DFT results

crystal; symmetry; case; functional; remark; result; experiment
Cu2ZnI4; I-42m; Cu_i[0] defect, 35-atom cell; HSE06 hybrid DFT; -; "computed widest gap near the Fermi level 1.893 eV; computed gap between filled and empty levels 0.000 eV"; Cu2ZnI4 (I-42m): band gap = 3.1 eV (film, optical absorption)
ordered Cd0.5Zn0.5Se0.5Te0.5; Cc; In_Zn defect, 1 in 8; HSE06 hybrid DFT; doubtful: the k-mesh, or the interpolation on it, may be too coarse; computed widest gap near the Fermi level 1.283 eV; -
CdZn3SnO6; R3m; neutral Cd-on-Zn antisite (site 3 of 3), 33-atom cell; HSE06 hybrid DFT; -; "computed widest gap near the Fermi level 0.600 eV; computed gap between filled and empty levels 0.600 eV"; -
Mg2AlBiO6; R3; V_O[0] defect (site 2 of 2), 40-atom cell; DFT (PBEsol); -; "computed widest gap near the Fermi level 1.444 eV; computed gap between filled and empty levels 0.975 eV"; -